First-principles data

1. zinc metasilicate in Ibam: HSE06 theoretical largest gap near EF 5.378 eV, theoretical energy gap between occupied and unoccupied states 5.378 eV
2. M-YTaO4 in C2/c: SCAN theoretical largest gap near EF 4.598 eV, theoretical energy gap between occupied and unoccupied states 4.598 eV [measured: optical gap = 5.0 eV (single crystal, absorption edge from Tauc plots of polarized transmittance)]
3. NaCuZr2F11 in P-1: r2SCAN theoretical largest gap near EF 2.978 eV, theoretical energy gap between occupied and unoccupied states 1.578 eV
4. SrCaO2 in P4/mmm, neutral O vacancy (next to 4 Ca and 2 Sr), 32-atom cell: AM05 theoretical largest gap near EF 2.311 eV, theoretical energy gap between occupied and unoccupied states 0.450 eV
5. hexagonal GST-147: PBE0 theoretical largest gap near EF 0.931 eV, theoretical energy gap between occupied and unoccupied states 0.931 eV [measured: GeSb4Te7 (amorphous): optical gap = 0.5 eV (film, optical transmission)]
6. beta-yttrium disilicate, substitutional Bi impurity at the Y site, 1 in 6: HSE06 theoretical largest gap near EF 5.406 eV, theoretical energy gap between occupied and unoccupied states 5.406 eV
7. ordered Ga0.5Al0.5Se, two-dimensional structure: HSE06 theoretical largest gap near EF 2.765 eV, theoretical energy gap between occupied and unoccupied states 2.765 eV
8. NaTl2MnCl6 in I4/m, neutral vacant Cl site (next to 1 Mn), 30-atom cell: r2SCAN50 (remark: doubtful) theoretical largest gap near EF 3.815 eV